Relaxed structures from a DFT study of interstitial N in Ga2O3 (C2/m); neutral

They can include metastable forms, forms that only their symmetry keeps from distorting, and reference structures, such as a clean host or a free molecule. Many lattices were held, and may come from another functional.

A supercell with the defect (36 Ga, 1 N and 54 O atoms, net moment 1 μB), relaxed in r2SCAN:
91
Lattice="0 9.1397 0 7.5287 4.5699 -5.651 -10.8849 0 -5.6579" pbc="T T T"
O -3.63 6.11 -9.949
O -3.644 9.154 -9.94
O -3.65 12.192 -9.926
Ga -2.622 7.634 -9.653
Ga -2.658 4.578 -9.645
Ga -2.642 10.671 -9.643
O -5.903 4.582 -9.119
O -5.905 7.62 -9.099
O 0.213 9.211 -9.144
O -5.917 10.661 -9.076
O 0.229 12.116 -9.09
O -0.336 6.781 -9.026
N 0.277 5.622 -8.786
O -2.226 4.594 -7.855
O -2.21 10.684 -7.855
O -2.371 7.667 -7.831
Ga -5.433 4.593 -7.354
Ga 0.66 9.055 -7.367
Ga -5.418 7.638 -7.333
Ga -5.482 10.694 -7.297
Ga 0.699 12.098 -7.319
O -4.474 3.066 -7.001
Ga 0.828 5.941 -7.011
O -4.466 6.105 -7.008
O 1.692 7.559 -7.004
O -4.499 9.184 -6.977
O 1.686 10.57 -7.028
O 1.781 4.391 -6.86
Ga -8.728 4.607 -6.756
Ga -8.697 1.562 -6.716
Ga -2.547 3.065 -6.699
Ga 3.666 4.511 -6.688
Ga -2.555 6.117 -6.694
Ga -8.701 7.643 -6.703
Ga 3.608 7.591 -6.686
Ga -2.576 9.173 -6.681
Ga 3.589 10.619 -6.68
O -6.791 4.625 -6.068
O -6.814 1.568 -5.958
O -0.652 3.046 -6.017
O 5.511 4.57 -6.007
O -6.78 7.627 -6.029
O 5.493 7.608 -6.005
O -0.661 9.126 -6.033
O 5.487 10.648 -5.982
O -0.667 6.086 -5.939
O -8.923 3.152 -5.426
O -2.725 4.556 -5.286
O -8.857 6.129 -5.326
O 3.437 6.09 -5.284
O -2.705 7.615 -5.285
O 3.439 9.124 -5.279
O -8.849 9.157 -5.305
O -2.722 10.673 -5.289
O 3.467 12.149 -5.27
Ga -6.967 3.19 -4.76
Ga -6.916 9.043 -4.652
Ga -0.852 4.579 -4.562
Ga -6.943 6.113 -4.634
Ga 5.343 6.104 -4.61
Ga -0.83 7.628 -4.594
Ga 5.333 9.145 -4.588
Ga -0.817 10.673 -4.627
Ga 5.329 12.171 -4.584
O -5.028 6.071 -4.281
O 1.09 7.629 -4.27
O -5.009 9.089 -4.258
O 1.091 10.68 -4.287
O -5.098 3.015 -4.241
O 1.078 4.602 -4.249
Ga -4.061 1.499 -3.977
Ga 2.087 3.07 -4.014
Ga -4.064 4.534 -3.976
Ga 2.104 6.115 -3.972
Ga -4.012 7.572 -3.962
Ga 2.088 9.159 -3.986
O -1.18 9.159 -3.456
O -1.19 3.042 -3.447
O -1.217 6.114 -3.427
O -3.59 1.487 -2.198
O 2.578 3.071 -2.243
O -3.57 4.529 -2.203
O 2.572 6.13 -2.208
O -3.527 7.556 -2.192
O 2.559 9.167 -2.204
Ga -0.712 3.063 -1.672
Ga -0.739 6.123 -1.66
Ga -0.699 9.16 -1.684
O 0.29 1.542 -1.402
O 0.261 4.603 -1.427
O 0.281 7.634 -1.389

A supercell with the defect (64 Ga, 1 N and 96 O atoms, net moment 1 μB), relaxed in r2SCAN:
161
Lattice="0 -12.1863 0 10.8849 0 5.6579 -2.7817 -6.0931 11.3065" pbc="T T T"
O -0.269 -10.655 1.358
O -0.285 -7.611 1.363
O -0.29 -4.573 1.38
O -0.286 -1.53 1.379
Ga 0.701 -12.188 1.664
Ga 0.738 -9.13 1.654
Ga 0.713 -6.093 1.66
Ga 0.711 -3.054 1.665
O 3.579 -7.525 2.156
O 3.569 -4.577 2.22
O 3.602 -1.623 2.219
O 3.053 -9.968 2.274
N 3.64 -11.14 2.519
O 1.145 -12.173 3.449
O 1.163 -6.089 3.446
O 1.171 -3.044 3.443
O 0.997 -9.108 3.477
Ga 4.013 -7.689 3.936
Ga 4.057 -4.629 3.99
Ga 4.063 -1.594 3.992
Ga 4.184 -10.8 4.296
O 5.049 -9.184 4.3
O 5.031 -6.164 4.274
O 5.06 -3.113 4.295
O 5.141 -12.35 4.453
Ga 0.82 -13.705 4.6
Ga 7.028 -12.239 4.627
Ga 0.792 -10.653 4.613
Ga 6.965 -9.161 4.623
Ga 0.786 -7.597 4.625
Ga 6.938 -6.127 4.622
Ga 0.816 -4.566 4.596
Ga 6.965 -3.085 4.632
O 2.71 -13.708 5.289
O 8.871 -12.191 5.31
O 8.85 -9.151 5.303
O 2.698 -7.641 5.279
O 8.835 -6.105 5.308
O 2.711 -4.58 5.295
O 8.855 -3.069 5.316
O 2.691 -10.666 5.372
O 0.64 -12.187 6.011
O 6.798 -10.67 6.033
O 0.638 -9.141 6.035
O 6.792 -7.633 6.023
O 0.651 -6.09 6.017
O 6.784 -4.591 6.025
O 0.653 -3.047 5.998
O 6.828 -1.564 6.05
Ga 2.516 -12.176 6.733
Ga 8.699 -10.662 6.716
Ga 2.524 -9.137 6.721
Ga 8.69 -7.62 6.712
Ga 2.546 -6.091 6.688
Ga 8.683 -4.583 6.713
Ga 2.542 -3.046 6.687
Ga 8.692 -1.546 6.732
O -1.698 -13.71 7.023
O -1.703 -10.654 7.037
O 4.451 -9.148 7.043
O 4.451 -6.09 7.032
O -1.694 -4.57 7.029
O 4.45 -3.034 7.036
O 4.444 -12.165 7.072
O -1.691 -7.604 7.057
Ga -0.692 -15.232 7.297
Ga 5.453 -13.696 7.315
Ga -0.711 -12.18 7.302
Ga -0.702 -9.135 7.332
Ga 5.445 -7.616 7.32
Ga -0.686 -6.084 7.329
Ga 5.443 -4.562 7.328
Ga 5.473 -10.656 7.357
O 2.18 -13.709 7.849
O 8.34 -12.19 7.868
O 2.16 -10.654 7.896
O 8.339 -9.141 7.872
O 2.188 -7.606 7.859
O 8.319 -6.099 7.871
O 2.187 -4.565 7.86
O 8.331 -3.066 7.883
O -0.2 -15.222 9.063
O 5.906 -13.706 9.103
O -0.231 -12.16 9.076
O 5.947 -10.655 9.122
O -0.224 -9.13 9.105
O 5.907 -7.604 9.101
O -0.208 -6.079 9.108
O 5.905 -4.564 9.107
Ga 2.684 -13.689 9.606
Ga 8.809 -9.135 9.65
Ga 2.671 -7.609 9.629
Ga 8.773 -6.079 9.649
Ga 2.629 -4.556 9.643
Ga 8.783 -12.196 9.651
Ga 2.665 -10.648 9.654
Ga 8.792 -3.049 9.659
O 3.634 -15.225 9.947
O 9.789 -13.713 9.939
O 3.664 -12.169 9.928
O 3.663 -9.128 9.931
O 3.633 -6.074 9.939
O 9.787 -4.57 9.946
O 9.763 -10.676 9.964
O 9.755 -7.592 9.978
Ga -0.621 -13.677 10.197
Ga -0.585 -16.728 10.251
Ga 5.555 -15.229 10.266
Ga 5.568 -12.185 10.271
Ga -0.598 -10.651 10.256
Ga 5.575 -9.128 10.269
Ga -0.587 -7.611 10.26
Ga 5.549 -6.084 10.269
O 1.32 -13.648 10.883
O 1.326 -7.63 10.937
O 1.304 -16.722 10.993
O 7.445 -15.233 10.957
O 7.447 -12.199 10.959
O 1.321 -10.649 10.953
O 7.461 -9.13 10.957
O 7.437 -6.077 10.959
O -0.811 -15.134 11.537
O -0.75 -12.155 11.635
O 5.377 -13.72 11.67
O 5.401 -10.66 11.663
O -0.74 -9.137 11.657
O 5.404 -7.619 11.66
O -0.738 -6.092 11.661
O 5.375 -4.562 11.671
Ga 1.15 -15.081 12.189
Ga 1.155 -12.135 12.331
Ga 1.187 -6.211 12.312
Ga 7.271 -13.711 12.363
Ga 7.281 -10.655 12.353
Ga 1.166 -9.18 12.36
Ga 7.291 -7.61 12.353
Ga 7.273 -4.567 12.359
O 3.013 -15.253 12.714
O 3.074 -12.193 12.673
O 3.086 -9.167 12.688
O 3.099 -6.143 12.686
Ga 4.039 -16.775 12.985
Ga 4.042 -13.731 12.984
Ga 4.084 -10.687 12.991
Ga 4.098 -7.656 12.996
O 6.911 -15.236 13.516
O 6.901 -12.177 13.505
O 6.918 -9.132 13.514
O 6.914 -6.091 13.518
O 4.506 -16.788 14.766
O 4.525 -13.74 14.757
O 4.539 -10.701 14.771
O 4.579 -7.669 14.769
Ga 7.393 -15.226 15.291
Ga 7.361 -12.165 15.283
Ga 7.385 -9.131 15.292
Ga 7.409 -6.088 15.287
O 8.364 -13.684 15.53
O 8.397 -16.749 15.562
O 8.379 -10.656 15.572
O 8.393 -7.614 15.584

A supercell with the defect (36 Ga, 1 N and 54 O atoms, net moment 1 μB), relaxed in HSE06:
91
Lattice="0 9.1259 0 7.529 4.563 -5.6313 -10.8985 0 -5.6559" pbc="T T T"
O -3.64 6.097 -9.934
O -3.656 9.139 -9.924
O -3.661 12.172 -9.912
Ga -2.675 4.568 -9.63
Ga -2.645 7.621 -9.64
Ga -2.663 10.654 -9.628
O -5.896 4.572 -9.1
O -5.899 7.605 -9.079
O 0.236 9.189 -9.121
O -5.912 10.643 -9.057
O 0.247 12.091 -9.061
O -0.32 6.765 -9.018
N 0.279 5.619 -8.77
O -2.252 4.581 -7.843
O -2.378 7.647 -7.824
O -2.234 10.663 -7.846
Ga -5.432 4.583 -7.34
Ga -5.423 7.623 -7.316
Ga 0.667 9.033 -7.347
Ga -5.479 10.672 -7.283
Ga 0.705 12.073 -7.294
O -4.482 3.057 -6.99
Ga 0.822 5.924 -6.994
O -4.475 6.093 -6.997
O 1.684 7.536 -6.981
O -4.504 9.163 -6.968
O 1.683 10.547 -7.005
O 1.775 4.383 -6.841
Ga -8.71 1.554 -6.713
Ga -2.551 3.055 -6.689
Ga 3.661 4.498 -6.674
Ga -8.745 4.593 -6.749
Ga -2.561 6.103 -6.685
Ga -8.716 7.627 -6.695
Ga 3.603 7.57 -6.67
Ga -2.578 9.152 -6.677
Ga 3.587 10.596 -6.665
O -6.799 4.611 -6.069
O -6.823 1.563 -5.964
O -0.657 3.031 -6.012
O 5.505 4.558 -6
O -6.79 7.614 -6.025
O 5.49 7.59 -5.994
O -0.665 9.104 -6.03
O 5.484 10.627 -5.972
O -0.671 6.067 -5.929
O -8.935 3.143 -5.415
O -2.726 4.541 -5.268
O -8.865 6.115 -5.31
O 3.436 6.077 -5.257
O -2.705 7.594 -5.27
O -8.858 9.135 -5.293
O 3.439 9.106 -5.255
O -2.723 10.647 -5.274
O 3.466 12.126 -5.246
Ga -6.964 3.182 -4.767
Ga -6.95 6.098 -4.621
Ga 5.343 6.092 -4.592
Ga -0.831 7.61 -4.582
Ga -6.921 9.021 -4.641
Ga 5.333 9.127 -4.569
Ga -0.818 10.65 -4.616
Ga 5.328 12.149 -4.565
Ga -0.854 4.567 -4.547
O -5.028 6.055 -4.283
O 1.091 7.612 -4.261
O -5.01 9.07 -4.261
O 1.092 10.659 -4.28
O -5.094 3.003 -4.246
O 1.079 4.59 -4.241
Ga -4.069 1.489 -3.977
Ga 2.08 3.06 -4.006
Ga -4.074 4.521 -3.975
Ga 2.096 6.101 -3.962
Ga -4.022 7.555 -3.964
Ga 2.079 9.139 -3.979
O -1.173 3.032 -3.436
O -1.201 6.099 -3.413
O -1.163 9.138 -3.446
O -3.611 1.477 -2.201
O 2.558 3.061 -2.239
O -3.594 4.513 -2.205
O 2.551 6.114 -2.2
O -3.552 7.538 -2.196
O 2.54 9.146 -2.199
Ga -0.706 3.051 -1.664
Ga -0.732 6.107 -1.651
Ga -0.693 9.14 -1.676
O 0.287 1.533 -1.393
O 0.257 4.588 -1.416
O 0.278 7.616 -1.379

A supercell with the defect (36 Ga, 1 N and 54 O atoms, net moment 1 μB), relaxed in PBEsol:
91
Lattice="0 9.148 0 7.5225 4.574 -5.6366 -10.8866 0 -5.6577" pbc="T T T"
O -3.637 6.109 -9.938
O -3.65 9.159 -9.927
O -3.656 12.196 -9.912
Ga -2.669 4.576 -9.634
Ga -2.636 7.637 -9.645
Ga -2.65 10.676 -9.631
O -5.915 4.581 -9.11
O -5.917 7.621 -9.087
O 0.207 9.212 -9.134
O -5.93 10.665 -9.065
O 0.214 12.123 -9.07
O -0.318 6.802 -9.002
N 0.262 5.632 -8.766
O -2.227 4.591 -7.847
O -2.367 7.663 -7.826
O -2.205 10.686 -7.847
Ga -5.427 4.593 -7.351
Ga 0.661 9.046 -7.36
Ga -5.419 7.641 -7.324
Ga -5.478 10.697 -7.291
Ga 0.7 12.095 -7.305
O -4.476 3.064 -6.995
Ga 0.829 5.927 -6.997
O -4.469 6.107 -7.001
O 1.688 7.55 -6.989
O -4.498 9.186 -6.971
O 1.682 10.566 -7.019
O 1.781 4.379 -6.844
Ga -8.731 4.607 -6.759
Ga -8.698 1.558 -6.718
Ga -2.547 3.06 -6.695
Ga 3.667 4.507 -6.682
Ga -2.556 6.115 -6.688
Ga -8.701 7.647 -6.702
Ga 3.603 7.589 -6.677
Ga -2.575 9.173 -6.679
Ga 3.585 10.621 -6.671
O -6.791 4.629 -6.07
O -6.813 1.566 -5.957
O -0.654 3.042 -6.007
O 5.509 4.567 -5.994
O -6.781 7.634 -6.02
O 5.489 7.609 -5.989
O -0.661 9.125 -6.027
O 5.484 10.651 -5.966
O -0.667 6.084 -5.925
O -8.924 3.147 -5.425
O -2.727 4.556 -5.282
O -8.857 6.129 -5.325
O 3.432 6.088 -5.274
O -2.706 7.615 -5.283
O 3.435 9.125 -5.269
O -8.852 9.164 -5.305
O -2.723 10.676 -5.286
O 3.464 12.152 -5.26
Ga -6.957 3.191 -4.774
Ga -6.943 6.117 -4.626
Ga 5.337 6.105 -4.595
Ga -0.831 7.629 -4.585
Ga -6.919 9.053 -4.635
Ga 5.328 9.147 -4.572
Ga -0.818 10.677 -4.619
Ga 5.324 12.175 -4.569
Ga -0.855 4.579 -4.55
O -5.026 6.072 -4.277
O 1.089 7.633 -4.259
O -5.007 9.091 -4.252
O 1.09 10.686 -4.28
O -5.093 3.013 -4.239
O 1.076 4.602 -4.238
Ga -4.063 1.494 -3.973
Ga 2.084 3.069 -4.006
Ga -4.066 4.533 -3.972
Ga 2.098 6.117 -3.965
Ga -4.012 7.573 -3.959
Ga 2.082 9.164 -3.979
O -1.188 9.162 -3.453
O -1.199 3.04 -3.442
O -1.227 6.116 -3.419
O -3.579 1.481 -2.199
O 2.584 3.069 -2.239
O -3.561 4.525 -2.203
O 2.578 6.132 -2.203
O -3.514 7.554 -2.193
O 2.565 9.17 -2.2
Ga -0.71 3.061 -1.67
Ga -0.736 6.124 -1.658
Ga -0.695 9.163 -1.684
O 0.289 1.539 -1.402
O 0.259 4.601 -1.424
O 0.281 7.636 -1.386
